DFT results

InLiO in P4/mmm, at 10 GPa | PET-MAD-S 1.6 (machine-learned potential) (remark: without LO-TO splitting) | highest zone-center phonon 417 cm-1
Sr3Bi4 in Fdd2 | SevenNet-0 (machine-learned potential) (remark: without LO-TO splitting) | highest zone-center phonon 88 cm-1
hexagonal Ni₂HgSn in P6mm, no. 183 | PET-OMat-S (machine-learned potential) (remark: without LO-TO splitting) | highest zone-center phonon 251 cm-1
trigonal Cd₃ZnSe₂Te₂ in P3m1, no. 156, -1.5% uniaxial strain along [0001] | Stillinger-Weber (force field) (remark: without LO-TO splitting) | highest zone-center phonon 298 cm-1
cubic Ag₂S (silver sulfide) in Pn3̄m, no. 224 | WC (remark: without LO-TO splitting) | highest zone-center phonon 381 cm-1
tetragonal BaHfO₂S in P4/mmm, no. 123 | CHGNet 0.3.0 (machine-learned potential) (remark: without LO-TO splitting) | highest zone-center phonon 341 cm-1
tetragonal IrCuAl₄ in P4/mmm, no. 123 | PET-OMAD-S (machine-learned potential) (remark: without LO-TO splitting) | highest zone-center phonon 393 cm-1
Sc2AlGa3N6 in Pm | MACE-MPA-0 (machine-learned potential) (remark: without LO-TO splitting) | highest zone-center phonon 639 cm-1
spinel HgAl₂S₄ | SevenNet-0+D3(BJ) (machine-learned potential) (remark: without LO-TO splitting) | highest zone-center phonon 416 cm-1
zinc-blende InAs in F-43m, -0.8% biaxial strain in the (001) plane | DFT-PBE (remark: without LO-TO splitting) | highest zone-center phonon 201 cm-1 [lab value: unstrained InAs (F-43m): highest zone-centre phonon 216.3 cm⁻¹ (Raman line scan)]
tetragonal HfPtS₄ in P4̄m2, no. 115 | SevenNet-0 (machine-learned potential) (remark: without LO-TO splitting) | highest zone-center phonon 333 cm-1
tetragonal LiLaTa₂O₆ in P4/mmm, no. 123 | SevenNet-l3i5 (machine-learned potential) (remark: without LO-TO splitting) | highest zone-center phonon 691 cm-1
monoclinic GeSi₃ in P2/m, no. 10, -0.8% biaxial strain in the (100) plane | DFT-r2SCAN (remark: without LO-TO splitting) | highest zone-center phonon 510 cm-1 [lab value: Si0.75Ge0.25 (diamond-type random alloy, Fd-3m): highest zone-centre phonon 502 cm⁻¹ (film, 300 K, Raman scattering)]
argutite (germanium dioxide) | DFT (LDA) (remark: without LO-TO splitting) | highest zone-center phonon 837 cm-1 [lab value: highest zone-centre phonon 873 cm⁻¹ (rutile-type, 300 K, micro-Raman spectroscopy)]
cubic TiTaRuCu in F4̄3m, no. 216 | DFT-r2SCAN (remark: without LO-TO splitting) | highest zone-center phonon 232 cm-1
tetragonal TiNiCuLi in P4mm, no. 99 | MACE-MPA-0 (machine-learned potential) (remark: doubtful: it relaxed to a cell whose proportions differ from the given one's by over 8%; without LO-TO splitting) | highest zone-center phonon 352 cm-1
alpha-Ti in P63/mmc | RPBE (remark: without LO-TO splitting) | highest zone-center phonon 172 cm-1
rhombohedral ScSbSe₂Te in R3m, no. 160 | optB88-vdW (remark: without LO-TO splitting) | highest zone-center phonon 247 cm-1
cubic Cs₂SnI₆ (cesium tin(IV) iodide) in Fm3̄m, no. 225, +1% uniaxial strain along [001] | DFT-PBEsol (remark: without LO-TO splitting) | highest zone-center phonon 157 cm-1
PtTe₂ (platinum ditelluride), freestanding sheet | PET-MAD-S 1.6+D3(BJ) (machine-learned potential) (remark: without LO-TO splitting) | highest zone-center phonon 176 cm-1
orthorhombic GeSiO₄ in Cmmm, no. 65, at 2 GPa | DFT-PBE (remark: without LO-TO splitting) | highest zone-center phonon 856 cm-1
cubic ScGa₃N₄ in Pm3̄m, no. 221, +0.5% biaxial strain in the (110) plane | DFT-PBEsol (remark: without LO-TO splitting) | highest zone-center phonon 575 cm-1
trigonal MgCdZnO₃ in P3m1, no. 156, +1.5% uniaxial strain along [1-100] | CHGNet 0.3.0 (machine-learned potential) (remark: without LO-TO splitting) | highest zone-center phonon 524 cm-1
orthorhombic Ga₇AlSb₈ in Pmm2, no. 25 | DFT (LDA) (remark: without LO-TO splitting) | highest zone-center phonon 330 cm-1